Simulation summary

We ran HISS on GeSi3 (Pmm2) and found that its cell volume per atom is 20.5 Å3/atom.
We ran DFT (PBEsol) on SnGe4Si (Imm2, No. 44) (3 GPa) and found that its cell volume per atom is 23.2 Å3/atom.
When Be3Hg2ZnS6 (P3m1, No. 156) is calculated with PET-OMAD-S (machine-learned potential), the cell volume per atom is 18.3 Å3/atom.
We ran PET-OMat-S (machine-learned potential) on BaPd2P2 (P4/mmm, No. 123) and found that its cell volume per atom is 21.3 Å3/atom.
We ran PET-OMat-S (machine-learned potential) on Li2In2SeS3 (C2) and found that its cell volume per atom is 24.2 Å3/atom.
When Sc2AlGaN4 (C2/m) is calculated with PET-OMat-S (machine-learned potential), the cell volume per atom is 10.3 Å3/atom.
We ran HSE12s on RbTlCuAuI4 (C2, No. 5) (+0.5% uniaxial deformation along [100]) and found that its cell volume per atom is 42.3 Å3/atom.
We ran DFT (r2SCAN) on SrMg4 (I4/m) and found that its cell volume per atom is 28.1 Å3/atom. Measurements on SrMg4 (P63/mmc) find a volume of 30.15 Å³/atom (diffraction).
We ran hybrid DFT (HSE06) on Ba2CeRuO6 (Fm-3m, No. 225) and found that its cell volume per atom is 14.7 Å3/atom.
When MgScCuSn (F-43m, No. 216) is calculated with DFT (r2SCAN), the cell volume per atom is 19.2 Å3/atom.
We ran Stillinger-Weber (force field) on ordered CdS0.25Se0.5Te0.25 (I-42m, No. 121) and found that its cell volume per atom is 28.4 Å3/atom.
When Ga3BP4 (R3m, No. 160) (20 GPa) is calculated with GFN1-xTB (tight binding), the cell volume per atom is 16.9 Å3/atom.
When ordered Sc0.25In0.25Al0.5N (P-4m2, No. 115) ((001) biaxial strain, ε = +2.4%) is calculated with vdW-DF-cx, the cell volume per atom is 12.9 Å3/atom.
When ordered Sc2Hf0.5Ti0.5In3 (I4/mmm, No. 139) ((001) biaxial strain, ε = +0.75%) is calculated with PET-OMat-S (machine-learned potential), the cell volume per atom is 22.0 Å3/atom.
When NaAgH3 (I4/mmm) is calculated with hybrid DFT (HSE06), the cell volume per atom is 10.8 Å3/atom.
We ran MACE-MPA-0 (machine-learned potential) on Ti2ZnN (P63/mmc, No. 194) (+1.2% uniaxial deformation along [1-100]) and found that its cell volume per atom is 13.5 Å3/atom.
When La3AlC (Pm-3m) is calculated with HSEsol, the cell volume per atom is 27.8 Å3/atom.
When ordered In0.5Al0.5N (R-3m, No. 166) (5 GPa) is calculated with r2SCAN-L, the cell volume per atom is 10.2 Å3/atom.
When V3Mo5 (P4/mmm) (-0.5% biaxial strain in the (001) plane) is calculated with SevenNet-0 (machine-learned potential), the cell volume per atom is 14.9 Å3/atom.
When ordered Sn0.5Si1.5GeC (Pmm2, No. 25) is calculated with SOGGA, the cell volume per atom is 16.1 Å3/atom.
We ran DFT (PBEsol) on Mn2GeS4 (I-42m, No. 121) and found that its cell volume per atom is 20.6 Å3/atom. In experiments on Mn2GeS4 (Pnma), the volume is 20.55 Å³/atom (diffraction).
When Ag2SnS2Te (Cmc21, No. 36) is calculated with DFT (PBEsol), the cell volume per atom is 26.2 Å3/atom.
We ran hybrid DFT (HSE06) on NaBaAs (F-43m) and found that its cell volume per atom is 34.9 Å3/atom.
When ordered AgGa0.5Al0.5S2 (I-4, No. 82) is calculated with DFT (PBEsol), the cell volume per atom is 20.8 Å3/atom.
When K3H2F (Immm, No. 71) (1.5 GPa) is calculated with DFT-LDA, the cell volume per atom is 17.8 Å3/atom.
When CsRbHgGeSe4 (I-4, No. 82) is calculated with DFT (r2SCAN), the cell volume per atom is 33.8 Å3/atom.
When cubic Li3Sb ((001) biaxial strain, ε = +3%) is calculated with DFT (r2SCAN), the cell volume per atom is 18.0 Å3/atom. Experiment gives unstrained Li3Sb (Fm-3m) a volume of 17.75 Å³/atom (diffraction).
We ran PET-OMat-S (machine-learned potential) on InFeB2O6 (R-3, No. 148) (remark: not the ground state) and found that its cell volume per atom is 10.1 Å3/atom.
When zincblende BP is calculated with r2SCAN+D3(BJ), the cell volume per atom is 11.5 Å3/atom. In the lab, it shows a volume of 11.77 Å³/atom (diffraction).
We ran PET-OMAD-S (machine-learned potential) on ordered Ga0.25Al0.75N (Cm, No. 8) and found that its cell volume per atom is 10.7 Å3/atom.
When La2GaAl2Ge (Amm2, No. 38) is calculated with DFT (PBEsol), the cell volume per atom is 23.3 Å3/atom.
When SrNiSi3 (Fmm2, No. 42) is calculated with DFT (r2SCAN), the cell volume per atom is 17.0 Å3/atom.